When Ag_Sc⁰ in Ag1 Ir1 Sc2 in Fm3̄m (32-atom supercell) is calculated with r2SCAN, the mean outward NN displacement Δr around the defect is 0.058 Å and the largest displacement of a host atom is 0.099 Å. When V_Pd⁰ (next to 10 Ag and 2 Pd) in Ag5 Pd3 in Cmmm (32-atom supercell) is calculated with PBEsol, the density of states within about 0.4 eV of the Fermi energy is 0.410 states/eV per atom. When Br4 F2 Rb2 Ta1 in C2/m is calculated with PET-MAD-S 1.6 (machine-learned potential), the lowest q = 0 optical phonon frequency ν_opt (minus sign if imaginary) is 32.50 cm^-1. We ran PBEsol on Nb_Au in A15 Ti₃Au (1 out of 8) and found that its substitution energy is 2.20 eV. When a thin film exposing the (110) face of Al5 Cu1 Ru4 (film thickness ~9 Å, {310}-oriented with respect to the parent cubic axes, Pt in place of the outermost Ru) is calculated with r2SCAN, the WF is 4.47 eV. We ran PBEsol on a thin film exposing the (110) face of Au2 Mg1 Mn1 (thickness ~9 Å, Cd replacing the outermost Mg atoms) (remark: doubtful) and found that its spin polarization near the Fermi level is -11.70 %. We ran r2SCAN on V_W⁰ (next to 2 Ti and 6 W) in Ti1 W7 in Im3̄m (32-atom supercell) and found that its mean outward NN displacement Δr around the defect is -0.047 Å and its largest displacement of a host atom is 0.083 Å. When Nb substituting for Ti in Zr5Ti2N7 in I4/mmm (10% Nb) is calculated with r2SCAN, the density of states within about 0.4 eV of the Fermi energy is 0.389 states/eV per atom. We ran r2SCAN on Sn_Lu in fergusonite lutetium niobate (1 out of 4) and found that its cell parameter a is 6.958 Å, its b-axis lattice constant is 10.86 Å, its lattice parameter c is 5.031 Å, its mean dopant–neighbour distance over the 8 closest atoms is 2.319 Å and its volume change per atom is -0.078 %. We ran HSE06 on Mn_Sc (6-fold site) in Cu4 Ge4 Sc3 in C2/m (1 out of 9) and found that its density of states within about 0.4 eV of the Fermi energy is 0.196 states/eV per atom, its spin polarization near the Fermi level is 5.88 %, its net magnetic moment of the simulation cell (spin only) is 4.061 μ_B and its highest spin moment of any atom is 4.470 μ_B. When a neutral Sr vacancy (site 2 of 2) in Sr5Cu2O8 in I4/mmm (45-atom cell) is calculated with DD-RSH-CAM, the calculated electronic gap between occupied and empty levels is 1.021 eV, the net magnetic moment of the simulation cell (spin only) is 2 μ_B and the highest spin moment of any atom is 0.601 μ_B. When Mg2 S4 Se1 Zn3 in Imm2 is calculated with r2SCAN (remark: doubtful), the hole effective mass (harmonic mean over directions) is 0.565 m_e. When V_Zn⁰ in Ga4 Ir1 Zn1 in I4/mcm (24-atom supercell) is calculated with TM, the density of states within about 0.4 eV of the Fermi energy is 0.410 states/eV per atom. When the (11-20) surface of Mg3Pd in P63/mmc (4.6 Å film) is calculated with HSE06 (remark: doubtful), the density of states within about 0.2 eV of the Fermi energy is 0.315 states/eV per atom. We ran r2SCAN+SOC on the (100) Ir2 Mg1 Nb2 surface in P4/mbm (film 7.6 angstroms in thickness) and found that its WF is 4.20 eV. When Co1 Cr1 Ti2 in Fm3̄m is calculated with r2SCAN (remark: doubtful), the lowest q = 0 optical phonon frequency ν_opt (minus sign if imaginary) is 185.6 cm^-1. When Si_Nb in cubic perovskite BaNbO₃ (1 out of 7) is calculated with PBEsol, the density of states within about 0.4 eV of the Fermi energy is 0.234 states/eV per atom. Measurements on HfTe2 (P-3m1) find a = 3.949, c = 6.651 Å (octahedral coordination). We ran r2SCAN+D3(BJ) on 1T-hafnium ditelluride in P3̄m1 and found that its cell parameter a is 3.973 Å and its lattice parameter c is 6.764 Å. We ran r2SCAN on Ir_Rh in F6 Li1 Rh1 in R3̄ (1 out of 4) (remark: doubtful: two programs disagree under PBEsol) and found that its substitution energy is -0.52 eV. When the (100) Hg1 Sn1 Te4 Tl2 surface in I4̄2m (film 16.8 angstroms in thickness) is calculated with optB88-vdW, the calculated smallest valence-to-conduction band gap at the same k-point is 0.816 eV. We ran OFR2 on Au_Si in magnesium orthosilicate in Fd3̄m (1 out of 8) and found that its net magnetic moment of the simulation cell (spin only) is 3 μ_B and its highest spin moment of any atom is 1.034 μ_B. Experiment gives Pd1 Sn4 (Ccce) a formation enthalpy of -135 kJ/mol, or -0.2798 eV/atom. When Pd1 Sn4 in P4/nbm is calculated with HSE06 (remark: doubtful: it includes the strain energy of another functional's geometry), the ΔHf is -0.23 eV/atom. We ran PET-OMat-S (machine-learned potential) on Ge1 Mg1 Pb1 Se4 Sn1 in Imma and found that its Voigt–Reuss–Hill shear modulus is 26.60 GPa, its polycrystalline Young's modulus (Hill) is 67.94 GPa, its highest zone-center phonon frequency of the computed cell is 188.5 cm^-1, its VRH Poisson's ratio is 0.277, its aggregate compressional wave velocity VP is 3.808 km/s and its aggregate shear-wave velocity VS is 2.114 km/s. We ran r2SCAN+SOC on a Rb atom occupying a K lattice site (site 1 of 2) in dipotassium diselenide in P-62m (1 out of 18) (remark: doubtful: it includes the strain energy of another functional's geometry) and found that its substitution energy is 0.08 eV.